{"compound": "rhombohedral CuCAsS", "space_group": "R3m, no. 160", "method": "mBEEF", "electron band mass [m0]": 0.78}
{"compound": "hexagonal manganese carbodiimide", "space_group": "P6_3/mmc, no. 194", "method": "MS2", "remark": "not the ground state", "calculated band gap E_g [eV]": 0.74, "experiment": "MnCN2 (R-3m): band gap 3.4 eV (powder, 295 K, N K-edge X-ray emission and absorption)"}
{"compound": "URhAl", "space_group": "P-62m", "system": "+2.25% uniaxial strain along [0001]", "method": "TM", "mean density of states in a window of roughly ±0.2 eV centred on E_F [states/eV per atom]": 1.221, "degree of spin polarisation around E_F [%]": 43.60, "largest local spin magnetic moment μ_spin [μB]": 1.943, "experiment": "unstrained URhAl (ZrNiAl type, P-62m): ordered moment 0.94 μB (for U, polarized neutron diffraction)"}
{"compound": "monoclinic C18H10Cl2N2O4", "space_group": "P2_1/c, no. 14", "method": "rVV10", "mean atomic volume [A^3/atom]": 10.1, "experiment": "volume 10.73 Å³/atom (300 K, diffraction)"}
{"compound": "tetragonal Ti4RhCo3 intermetallic", "space_group": "P4/mmm, no. 123", "method": "MACE-MPA-0 (machine-learned potential)", "elastic tensor component C44 [GPa]": 49.14, "VRH Poisson's ratio": 0.409, "polycrystalline P-wave velocity [km s⁻¹]": 5.385, "transverse wave speed c_T in a polycrystalline solid [km s⁻¹]": 2.109, "elastic Debye temperature θ_D [K]": 297.5}
{"compound": "tetragonal Sr2GaNbO6 (strontium gallium niobium oxide)", "space_group": "I4/m, no. 87", "method": "WC", "remark": "doubtful", "electron band mass [m0]": 1.35}
{"compound": "triclinic MnZnF4 (manganese zinc fluoride)", "space_group": "P-1, no. 2", "method": "r2SCAN+rVV10", "remark": "not the ground state", "largest local spin magnetic moment μ_spin [μB]": 4.421}
{"compound": "Cs3VTe4", "space_group": "I-43m", "method": "HSE03", "calculated lowest direct bandgap [eV]": 1.534}